We ran PBE0-1/3 on chalcopyrite ZnSnAs2 (I-42d) and found that its calculated largest gap near EF is 1.688 eV and its calculated energy gap between occupied and unoccupied states is 1.688 eV. When ZnSnAs2 (I-42d) is measured, the band gap is 0.7 eV (polycrystal, thermal gap from Arrhenius slope of high-temperature conductivity).

We ran HISS on the (101) surface plane of Au4Fe (I4/mmm) (8.4 Å film) and found that its density of states within about 0.2 eV of the Fermi energy is 0.264 states/eV per atom, its spin polarization ratio near the Fermi energy is -8.98 % and its maximum spin magnetic moment on a single atom is 3.550 μB.

When a neutral Pd-on-Zr antisite in LaPd6Zr (P4/mmm) (32-atom cell, from the pure elements) is calculated with DFT (r2SCAN), the defect formation energy is 3.53 eV.

When CN5Ta2W4 (P3m1) is calculated with DFT-LDA, the density of states within about 0.4 eV of the Fermi energy is 0.336 states/eV per atom.

We ran DFT (PBEsol) on the (11-20) surface of InAl3PAs3 (P3m1) (6.1 Å film) and found that its conduction band minimum below the vacuum level is 4.51 eV.

When a neutral Ag vacancy (next to 5 Ag and 4 Ga) in SrAg3Ga2 (P-1) (24-atom cell, from the pure elements) is calculated with DFT (PBEsol), the defect formation energy is 0.94 eV.

We ran DFT (PBEsol) on the (100) surface plane of Ba8La (I4/mmm) (12.6 Å film) and found that its calculated band-gap energy is 0.00 eV.

We ran r2SCAN+SOC on the (110) surface plane of B2 CdLu (12.8 Å film) and found that its work function Φ is 3.92 eV.

When the (010) surface plane of FeGeMn (Pmmn) (3.8 Å film) is calculated with DFT-LDA (remark: doubtful), the density of states within about 0.2 eV of the Fermi energy is 1.188 states/eV per atom and the spin polarization ratio near the Fermi energy is -47.68 %.

When the (0001) surface plane of Co3Cr (P6_3/mmc) (3.9 Å film) is calculated with DFT (r2SCAN) (remark: doubtful), the work function Φ is 4.88 eV.

When a neutral Ge vacancy (site 2 of 6) in Ge6PbSi5 (P3m1) (36-atom cell) is calculated with AM05, the density of states within about 0.4 eV of the Fermi energy is 0.180 states/eV per atom.

When In substituting for Pd (site 4 of 4) in Pd9Y2Zr (P4/mmm) (1 in 18) is calculated with DFT (PBEsol), the substitutional energy is 0.37 eV.

We ran r2SCAN+SOC on a neutral interstitial Ar atom in Bi3Ga3Y10 (P-62m) (32-atom cell, from the pure elements) (remark: doubtful: it includes the strain energy of another functional's geometry) and found that its defect formation energy is 2.56 eV.

When Fe substituting for Pd in PdIn (Pm-3m) (1 in 16) is calculated with DFT (PBEsol), the density of states within about 0.4 eV of the Fermi energy is 0.373 states/eV per atom, the spin polarization ratio near the Fermi energy is -7.85 % and the maximum spin magnetic moment on a single atom is 2.177 μB.

We ran DFT (PBEsol) on C substituting for N (next to 3 Hf and 3 V) in Ga2HfN2V3 (P3m1) (1 in 8) and found that its unit-cell parameter a is 2.980 Å, its unit-cell edge length c is 12.87 Å, its average nearest-neighbor distance at the 6-coordinate dopant site is 2.104 Å and its per-atom volume change ΔV/V0 is 0.329 %.

We ran hybrid DFT (HSE06) on Cd2CuMgO4 (Cmmm) (remark: doubtful: it includes the strain energy of another functional's geometry) and found that its energy of mixing ΔE_mix (reference states: MgCd3O4 and MgCu3O4, both in space group Cmmm) is 46.68 meV/atom.